## cuprostibite (dicopper antimonide)
r²SCAN+rVV10 results
volume: 16 A^3/atom
experimental value: volume 16.28 Å³/atom (diffraction)

## monoclinic scandium oxyfluoride, wavelength: 193, thickness: 2000, diameter: 50, bias: 3, gap: HSE06, bands: semilocal, electron mobility: 2, hole mobility: 1.5
a photodiode's simulation (drift-diffusion from r²SCAN and HSE06, with an input set by hand) results
remark: with an input set by hand
QE at 193 nm: 0.00 %
η × f_3dB: 0.00 GHz

## Nb₃O₁₀Sr₄ [Pbca]
r2SCAN meta-GGA results
mass density: 5.62 g/cm³
energy relative to the most stable decomposition products: 10 meV per atom
E_coh per atom: 6.31 eV atom⁻¹
Fermi-level density of states: 0.28 per eV per atom

## AgHg₂InS₄ [I4̄2m]
HSE06 hybrid DFT results
calculated lowest direct bandgap: 0.87 eV

## Ga₃Tb [P6₃/mmc], (0001) surface
r2SCAN meta-GGA results
specific surface energy: 1.2 J/m²

## CuInS₄Sn thiospinel [Imma]
r2SCAN meta-GGA results
r2SCAN-calculated ε_inf: 8.93

## CaFe4O6 [Cmcm]
r²SCAN+rVV10 results
mass density: 5.25 g/cm³
energy relative to the most stable decomposition products: 27 meV per atom
E_coh per atom: 5.46 eV atom⁻¹

## chalcopyrite copper gallium telluride [I4̄2d]
HSE06+D3 results
calculated lowest direct bandgap: 1.57 eV
calculated E_gap with SO coupling: 1.33 eV
mass density: 6.15 g/cm³
energy relative to the most stable decomposition products: -46 meV per atom
experimental value: band gap 1.23 eV (chalcopyrite), band gap 1.24 eV (300 K, p-type), density 5.99 g/cm³ (chalcopyrite)